Computed values

| formula | space group | system | method | remark | mean atomic volume [Å^3/atom] | experiment |
|---|---|---|---|---|---|---|
| ScAlO3 | R3c, rhombohedral | ε_[0001] = -3.6%, uniaxial | rigid-ion Morse (force field) | - | 9.8 | unstrained ScAlO3 (Pnma): volume 9.30 Å³/atom (293 K, diffraction) |
| ZrTe5 | Cmcm, orthorhombic | - | r2SCAN+rVV10 | - | 34.0 | - |
| Al2PSb | R3m | - | PBE+D3 | - | 24.8 | - |
| Mg23Eu6B | Fm-3m, cubic | - | PBE+U | - | 26.6 | - |
| W2CuPt | Pmm2 | - | PET-OMat-S (machine-learned potential) | - | 14.9 | - |
| NbWO5 | Amm2 | -1.2% biaxial strain in the (001) plane | GGA-PBEsol | - | 13.3 | - |
| TiSi2C3 | Cmc2_1, orthorhombic | - | GGA-PBEsol | - | 11.1 | - |
| CaBi2Pb | P4/mmm | -0.5% uniaxial strain along [100] | TPSS | - | 30.6 | - |
| ordered GaAs0.6Sb0.4 | R3m, rhombohedral | - | r²SCAN | - | 25.2 | - |
| cubic Cs2NaSbCl6 | - | - | GGA-PBEsol | - | 30.6 | - |
| RhCoAl2 | P4/mmm, tetragonal | ε_[100] = +1.5%, uniaxial | MACE-MPA-0 (machine-learned potential) | - | 12.8 | - |
| SnSi5C6 | Pm, monoclinic | +1.5% isotropic strain within the (001) plane | PET-MAD-S 1.6 (machine-learned potential) | - | 11.6 | - |
| LaTiAl4 | P6/mmm | +1.5% uniaxial strain along [11-20] | r2SCAN+SOC | - | 20.3 | - |
| InBAs2 | R3, rhombohedral | - | DFT-LDA | - | 21.7 | - |
| α-Si3N4 | - | +1% isotropic strain within the (0001) plane | GGA-PBEsol | - | 10.7 | unstrained Si3N4 (P31c): volume 10.49 Å³/atom (diffraction) |
| Pb2HfNbO6 | P4mm, tetragonal | external pressure of 9 GPa | GGA-PBEsol | - | 13.0 | - |
| NbCSi | Fdd2, orthorhombic | external pressure of 1.5 GPa | GGA-PBE | - | 12.1 | - |
| cubic BaZrO3 | - | initially R3m | GGA-PBE | - | 15.2 | volume 14.73 Å³/atom (diffraction) |
| Ga2InN3 | P-3m1, trigonal | - | PET-MAD-S 1.6 (machine-learned potential) | - | 10.4 | - |
| NbWV2O8 | Cmm2, orthorhombic | +2.4% isotropic strain within the (100) plane | SevenNet-0 (machine-learned potential) | doubtful: it relaxed to a cell whose proportions differ from the given one's by over 8% | 12.0 | - |
| ordered InGa0.5Al0.5O3 | R3, rhombohedral | - | DFT-LDA | - | 10.6 | - |
| TaVN | P4/nmm, tetragonal | - | PET-OMAD-S (machine-learned potential) | - | 11.3 | - |
| NiMn | R-3m, rhombohedral | - | DFT-LDA | - | 10.0 | NiMn (P4/mmm): volume 11.89 Å³/atom (diffraction) |
| Pb3ZnS4 | R-3m, rhombohedral | external pressure of 6 GPa | CHGNet 0.3.0 (machine-learned potential) | - | 21.7 | - |
| CdSnAl4O8 | C2/m, monoclinic | - | SevenNet-l3i5 (machine-learned potential) | - | 11.5 | - |
| PdCoSe2 | R-3m, rhombohedral | - | GGA-PBEsol | - | 17.6 | - |
| La2GeI2 | R-3m, rhombohedral | - | rev-vdW-DF2 | - | 37.1 | volume 37.51 Å³/atom (diffraction) |
| PbCdSSe | R3m, rhombohedral | +3% isotropic strain within the (0001) plane | vdW-DF-C09 | - | 25.3 | - |
| Sr2CaF6 | Immm, orthorhombic | +3.6% isotropic strain within the (001) plane | PBE+D3 | - | 16.0 | - |
| TaVC2 | P4/mmm | - | GGA-PBEsol | - | 10.0 | - |
| HfWSi2 | Pmmm | at 3 GPa | r2SCAN+rVV10 | - | 15.3 | - |
| Rb2V5O13 | I4mm, tetragonal | - | PBE+U | - | 18.3 | - |